Computed values

According to DFT-r2SCAN, ordered AlP0.75As0.25 in No. 6 has an E_f of -0.7 eV/atom.

At the WC level, Na1 Sb1 Sn1 in No. 129 shows an atomic volume of 32 Å³ per atom.

At the DFT-PBE level, C1 Cr1 Te1 in No. 31 (-2% biaxial strain parallel to (010)) shows an atomic volume of 15 Å³ per atom.

According to DFT-PBEsol, novgorodovaite (CaCH2O3Cl) (-1% biaxial strain parallel to (001)) has an atomic volume of 11 Å³ per atom. Measurements on unstrained CaCH2O3Cl (C2/m) find a volume of 11.88 Å³/atom (diffraction).